DFT results

crystal & symmetry & theory & result & expt. \\
\hline
monoclinic Cr1 F8 Ta1 & C2/c & r2SCAN+U & calculated electronic band gap 3.64 eV & - \\
KMn2Zn2As3 & P-4m2 & DFT-r2SCAN & crystallographic density D$_x$ 4.78 g cm⁻³; cohesive energy (E$_{coh}$) 2.83 eV/atom & - \\
cubic As1 Li1 Mg1 & F$\bar{4}$3m & DFT-PBE & cell volume per atom 19.9 Å^3/atom & - \\
trigonal I6 Sn1 Th1 & P$\bar{3}$1c & r2SCAN+rVV10 & formation energy -1.07 eV/atom & - \\
L12 MnPd3 & Pm-3m & DFT-PBE & cell volume per atom 15.1 Å^3/atom & MnPd3 (I4/mmm): volume 14.83 Å³/atom (diffraction) \\
rhombohedral Eu1 K1 O2 & R$\bar{3}$m & DFT-HSE06 & formation energy -2.37 eV/atom & - \\
trigonal Hf1 Mg3 O14 Pb3 S2 & P321 & r2SCAN+rVV10 & crystallographic density D$_x$ 5.90 g cm⁻³; E$_{hull}$ (compound itself excluded from the hull) 89 meV per atom; cohesive energy (E$_{coh}$) 5.11 eV/atom & - \\
orthorhombic Ag2 F6 K1 & Aea2 & DFT-r2SCAN & total magnetic moment per atom 0.00 μB per atom & - \\